stetindite (CeSiO4) / r2SCAN meta-GGA / volume: 12.7 Å³ per atom; vs measured: volume 12.49 Å³/atom (diffraction)
TeSO4 (Ima2) / r2SCAN meta-GGA / volume: 15.1 Å³ per atom
BiTeI (P3m1) / r²SCAN+rVV10 / volume: 38.4 Å³ per atom
CaSrTeSe (R3m) / r²SCAN+rVV10 / volume: 31.1 Å³ per atom